Crystal & Symmetry & System & Theory & Calculated direct gap E_g,dir [eV] & expt. \\
\hline
Ta2O5 & Pmmn & -3% uniaxial strain along [010] & DFT (r2SCAN) & 3.636 & unstrained Ta2O5 (Amm2): band gap = 4.0 eV (powder, diffuse reflectance) \\
HfSSe & P3m1 & at 6 GPa & PBEsol0 & 2.408 & - \\